First-principles data

We ran HSE on a neutral vacant Cu site in tetragonal MgCu2GeSe4 [#121] (periodic cell with 32 atoms) and found that its theoretical widest band gap in the vicinity of the Fermi level is 1.400 eV and its theoretical highest occupied to lowest unoccupied eigenvalue gap is 0.000 eV. We ran HSE on Cu substituting for Mg in MgGa2Se2Te2 [P1] (1 in 5) and found that its theoretical widest band gap in the vicinity of the Fermi level is 2.093 eV and its theoretical highest occupied to lowest unoccupied eigenvalue gap is 0.000 eV. We ran GGA-PBEsol on a neutral vacant Te site (site 1 of 4) in orthorhombic Cd8STe7 [#38] (periodic cell with 32 atoms) and found that its theoretical widest band gap in the vicinity of the Fermi level is 0.793 eV and its theoretical highest occupied to lowest unoccupied eigenvalue gap is 0.793 eV. We ran HSE on Se incorporated on the Br sublattice (next to 1 Li) in triclinic LiSnBr3 [#2] (1 out of 18) and found that its theoretical widest band gap in the vicinity of the Fermi level is 1.711 eV, its theoretical highest occupied to lowest unoccupied eigenvalue gap is 0.973 eV, its cell spin magnetic moment is 1 Bohr magnetons and its largest local spin magnetic moment μ_spin is 0.250 Bohr magnetons. When Pd substituting for Ge in Sr2GeO4 [P21/c] (1 in 4) is calculated with MN12-SX (remark: doubtful), the theoretical widest band gap in the vicinity of the Fermi level is 2.201 eV. When Zn incorporated on the In sublattice in wolframite indium tantalate [#13] (25% Zn doping) is calculated with HSE (remark: doubtful: the k-mesh, or the interpolation on it, may be too coarse), the theoretical widest band gap in the vicinity of the Fermi level is 4.883 eV and the theoretical highest occupied to lowest unoccupied eigenvalue gap is 0.163 eV. When P incorporated on the O sublattice (site 2 of 4) in monoclinic monocalcium aluminate (CaAl2O4) [#11] (12.5% P doping) is calculated with B3PW91, the theoretical widest band gap in the vicinity of the Fermi level is 2.321 eV and the theoretical highest occupied to lowest unoccupied eigenvalue gap is 0.000 eV. When Be incorporated on the B sublattice in rhombohedral CdB2GeO6 [#148] (1 out of 8) is calculated with DD-PBE0, the theoretical widest band gap in the vicinity of the Fermi level is 4.570 eV, the theoretical highest occupied to lowest unoccupied eigenvalue gap is 1.617 eV, the cell spin magnetic moment is 1 Bohr magnetons and the largest local spin magnetic moment μ_spin is 0.258 Bohr magnetons. We ran r2SCAN+rVV10 on a neutral vacant Se site (site 5 of 7) in monoclinic Cd7HgSe7Te [#8] (periodic cell with 32 atoms) and found that its theoretical widest band gap in the vicinity of the Fermi level is 0.928 eV and its theoretical highest occupied to lowest unoccupied eigenvalue gap is 0.928 eV. Experimentally, Cu2ZnSnSe4 (I-4) has a band gap of 0.98 eV (powder, diffuse reflectance). When kesterite-type CZTSe is calculated with r2SCANh (remark: doubtful), the theoretical widest band gap in the vicinity of the Fermi level is 0.640 eV. When trigonal OsCd2C6N6 [#162] is calculated with SCAN+rVV10, the theoretical widest band gap in the vicinity of the Fermi level is 3.015 eV and the theoretical highest occupied to lowest unoccupied eigenvalue gap is 3.015 eV. We ran HSE on a neutral Fe antisite on the Mo site in trigonal CsFeMo2O8 [#147] (periodic cell with 36 atoms) (remark: not the ground state) and found that its theoretical widest band gap in the vicinity of the Fermi level is 3.011 eV, its theoretical highest occupied to lowest unoccupied eigenvalue gap is 3.011 eV, its cell spin magnetic moment is 17 Bohr magnetons and its largest local spin magnetic moment μ_spin is 4.180 Bohr magnetons. We ran DD-r2SCANH on Mn substituting for Mg in MgCN2 [R-3m] (1 in 8) and found that its theoretical widest band gap in the vicinity of the Fermi level is 5.946 eV, its theoretical highest occupied to lowest unoccupied eigenvalue gap is 5.946 eV, its cell spin magnetic moment is 5 Bohr magnetons and its largest local spin magnetic moment μ_spin is 4.582 Bohr magnetons. When Mn incorporated on the Ni sublattice in orthorhombic MgNiO2 [#47] (1 out of 8) is calculated with GW (G₀W₀@r2SCAN), the theoretical widest band gap in the vicinity of the Fermi level is 3.165 eV and the theoretical highest occupied to lowest unoccupied eigenvalue gap is 3.165 eV. When a neutral vacant Se site (site 6 of 6) in a sheet of ScBiSb2Se6 (periodic cell with 20 atoms) is calculated with HSEsol, the theoretical widest band gap in the vicinity of the Fermi level is 0.960 eV and the theoretical highest occupied to lowest unoccupied eigenvalue gap is 0.960 eV. When a neutral Se antisite on the Te site (site 1 of 3) in monoclinic SnGe3SeTe3 [#6] (periodic cell with 32 atoms) is calculated with GGA-PBEsol, the theoretical widest band gap in the vicinity of the Fermi level is 0.242 eV and the theoretical highest occupied to lowest unoccupied eigenvalue gap is 0.242 eV.